Calculated properties

| Formula | Symmetry | System | Theory | Remark | Result | observed |
|---|---|---|---|---|---|---|
| calcite-type AlBO3 | R-3c | neutral B vacancy, B-rich | DFT-r2SCAN | - | defect formation enthalpy ΔH_f 10.69 eV | - |
| NaLi4 | I4/mmm | - | DFT (LDA) | - | E_form 0.02 eV per atom | - |
| Ca2 Cl1 F13 P2 | P-1, #2 | - | a calculation of Ce³⁺'s light (PBEsol ΔSCF and a learned potential's force constants) | - | width per band of the emission doublet of trivalent cerium at 300 K 159 meV | - |
| Al1 Sn1 Zr1 | P4/nmm, #129 | - | DFT-r2SCAN | - | E_form -0.31 eV per atom | - |
| Bi1 Ge1 Sc1 Te4 | C2/m, #12 | - | r2SCAN+rVV10 | - | volume per atom 32.1 Å³ per atom | - |
| Cl2 Pb2 Se1 | P-3m1, #164 | H interstitial (H_i) | the study of a defect (r2SCAN+rVV10, against HSE06's band edges) | - | formation energy of H_i⁺ at the VBM 0.19 eV; defect formation energy E_f (E_F at midgap, most favorable chemical potentials) 1.28 eV | - |
| EuO(OH) | P21/m | - | DFT-r2SCAN | - | weighted surface energy γ̄ (Wulff shape) 0.58 J/m^2; Wulff area fraction of the main facet family 33 %; flatness of the Wulff construction 1.59; Wulff shape elongation 1.19; degree of sphericity of the equilibrium crystal habit 0.85; formation energy E_f of 5 nm NPs -2.341 eV per atom | - |
| indium arsenate (InAsO4) | Cmcm, #63 | (112)-oriented surface | band alignment in G0W0 (on r2SCAN's bands) | - | E_vac − E_VBM at the G0W0 level 9.32 eV; depth of the G0W0 conduction band minimum below the vacuum level at the most stable surface 5.03 eV | - |
| Cu4 K1 Sn2 | R-3m, #166 | - | DFT-r2SCAN | - | volume per atom 20.8 Å³ per atom | - |
| Mo-doped Cu Σ5(310) grain boundary | - | - | Our DFT code (PBE) | - | grain boundary energy 0.329 J/m^2; mean solute segregation energy -0.727 eV per solute; strengthening/embrittling energy (positive if embrittling) -0.583 eV per solute; segregation energy E_seg of the most weakly bound solute atom -0.727 eV | - |
| gallium-doped GeO2 with a dopant concentration of 10^18.5 cm⁻³, annealed at 1025 °C after growth at 1100 °C, an anion share of 1 and a hydrogen partial pressure of 10^−3 bar | - | - | VASP (PBEsol with hybrid band edges) | hydrogen from H2 or its compound with the anion, whichever gives it the lower chemical potential | acceptor level above the valence band maximum 0.178 eV | - |
| O5 S1 Sc4 (0001) | P-3m1, #164 | - | DFT-r2SCAN | - | ionization energy calculated with the slab's functional 5.55 eV; electron affinity calculated with the slab's functional 3.17 eV | - |
| B1 Rh3 Sc1 | Pm-3m, #221 | - | r2SCAN+rVV10 | - | volume per atom 13.6 Å³ per atom | volume = 13.56 Å³/atom (diffraction) |
| H1 N1 Th1 | Pnma, #62 | - | DFT-HSE06 | - | theoretical smallest direct gap 3.46 eV | - |
| CaBe2Ge2-type YIr2Si2 | - | - | DFT-PBEsol | - | volume per atom 16.4 Å³ per atom | volume = 16.12 Å³/atom (293 K, diffraction) |
| Bi2 Cl1 In1 S4 | C2/m, #12 | - | vdW-DF3-opt2 | - | magnetization M 0.00 μB/atom | - |
| berndtite (tin disulfide) | P-3m1, #164 | (0001)-oriented surface | band alignment in G0W0 (on r2SCAN's bands) | - | E_vac − E_VBM at the G0W0 level 7.76 eV; depth of the G0W0 conduction band minimum below the vacuum level at the most stable surface 5.17 eV | SnS2 (P-3m1): ionisation energy = 6.44 eV (single crystal, 300 K, slight surface contamination, possible band bending, XPS), electron affinity = 4.24 eV |
| lithium-doped CuBr with a dopant concentration of 10^19.4 cm⁻³, annealed at 200 °C after growth at 200 °C, an anion share of 1 and a hydrogen partial pressure of 10^−3 bar | - | - | VASP (PBEsol with hybrid band edges) | hydrogen from H2 or its compound with the anion, whichever gives it the lower chemical potential | decimal logarithm of the hole number density per cubic centimetre 15.55; log10 of the compensating charge concentration in cm⁻³ 19.28; supersaturation of the dopant -0.241 eV | - |
| GaP with 1.2×10¹⁶ cm⁻³ Mg at +0.44% strain | - | - | VASP (r2SCAN) | the next with an even envelope | ΔE to the next level 25.4 meV | - |
| silicon grown at 1200 °C under a hydrogen partial pressure of 10^−3 bar with gallium and tin concentrations of 10^20.4 and 10^20 cm⁻³ respectively | - | - | Our DFT code (r2SCAN) | - | decimal logarithm of the hole number density per cubic centimetre 20.40; acceptor level above the valence band maximum 0.0398 eV; common logarithm of the solubility per cubic centimeter 20.51; supersaturation of the dopant -0.0684 eV | - |
| Ce3Ru2B2N3 | I4/mmm | (001) surface | r2SCAN+rVV10 | - | γ_surf 1.25 J/m^2 | - |
| Cs2 O9 Rb6 Sb2 | C2/m, #12 | - | DFT-r2SCAN | - | volume per atom 24.2 Å³ per atom | - |
| Cd2 Cl6 Hg1 | P-1, #2 | - | DFT-HSE06 | - | theoretical smallest direct gap 4.07 eV | - |
| solid solution of 47 mol% GaAs in InAs, Zn-doped at a level of 10^18.5 cm⁻³, grown under hydrogen (10^−1 bar, 850 °C, anion share 0.6) and thermally annealed at 400 °C | - | - | HSE (33% exact exchange) defect energies with PBEsol corrections in mass action | - | decimal logarithm of the hole number density per cubic centimetre 18.50 | - |
| B4 Mo1 Ti1 | Immm, #71 | - | DFT-r2SCAN | - | E_form -0.74 eV per atom | - |
| Ti4CH3 | R-3m | - | r2SCAN+rVV10 | - | theoretical bandgap energy 0.00 eV | - |
| Au4 Cs1 In1 S4 | P42/nmc, #137 | - | r2SCAN+rVV10 | - | ρ_calc 6.69 g cm⁻³; energy above the convex hull of competing phases 64 meV per atom; energy of cohesion 3.55 eV per atom | - |
| ScPd2Pb | Fm-3m | - | r2SCAN+rVV10 | - | volume per atom 18.0 Å³ per atom | - |
| As1 F9 Pb1 | P-1, #2 | - | DFT-HSE06 | - | theoretical bandgap energy 3.08 eV | - |
| Cu2 P2 Th1 | P-3m1, #164 | - | r2SCAN+rVV10 | - | E_form -0.87 eV per atom | - |
| HfO2: monoclinic HfO2 with 1 C, 1 F and 3 H added, and 1 O removed, structure bb65e8 | - | - | Our DFT code (PBEsol) | - | E_rel (start = 0) -2.73 eV | - |
| CAN-structured SiO2 molecular sieve under 3 bar at 355 K | - | 20% Xe/Kr feed, P_des = 0.02 bar | Our DFT code (rVV10) | - | deliverable capacity 0.475 mmol/g | - |